Calculated properties

Q: What does PBEsol give for Hf3NbO8 [Cmmm] (+1% uniaxial strain along [001]) (remark: doubtful: a missing or small moment may come from starting with too little spin, or none)?
A: The DOS within ~0.4 eV of EF is 0.400 states/eV per atom.

Task: estimate the PET-OMat-S (machine-learned potential) result for CGe11Si2 [R3m].
Answer: compression modulus 66 GPa

Experimentally, Ca3SiO (Imma) has a band gap of 0.87 eV (powder, diffuse reflectance).
Q: What does LAK give for Ca3SiO [Imma]?
A: The calculated E_gap is 0.46 eV.

Q: What does r2SCAN give for Bi2PS [R-3m]?
A: The ρ_calc is 7.983 g cm⁻³, the mean NN distance is 2.912 angstrom, the a-axis lattice constant is 3.963 angstrom, the unit-cell parameter c is 22.07 angstrom and the average of the 6 shortest interatomic distances from the P site is 2.888 angstrom.

Task: estimate the PET-OMat-S (machine-learned potential) result for Co3Pu [R-3m] (ε_biax = +1.5% in the (0001) plane, all other strains zero).
Answer: strain energy per atom 5.715 meV/atom and mean in-plane normal stress in the tension-positive convention 4.207 GPa

Task: estimate the LDA result for CTe2 [Pbcn].
Answer: volume per atom 29.1 Å3/atom

Q: What does r2SCAN give for Al3Ru5 [Cmmm] (remark: not the ground state)?
A: The volume per atom is 13.6 Å3/atom.

Task: estimate the HSE06 result for ScGe2SbTe5 [P3m1] (at 1 gigapascals).
Answer: calculated minimum direct energy gap 0.604 eV and hole effective mass (harmonic mean over directions) 0.115 m_e

Task: estimate the r2SCAN result for TiTaNbN3 [P3m1].
Answer: volume per atom 10.3 Å3/atom

Task: estimate the HSE12 result for CoMn2Ge [P4/mmm] (+1.5% biaxial strain parallel to (001)) (remark: doubtful: it relaxed to a cell whose proportions differ from the given one's by over 8%).
Answer: calculated E_gap 0.00 eV

Task: estimate the DSH result for Cu4Mg2SiGeS6Se2 [Cm].
Answer: calculated minimum direct energy gap 2.580 eV

Q: What does HSE06+D3(BJ) give for In3Te4 [R-3m] (ε = +3% along [0001], all other strain components zero)?
A: The calculated E_gap is 0.00 eV.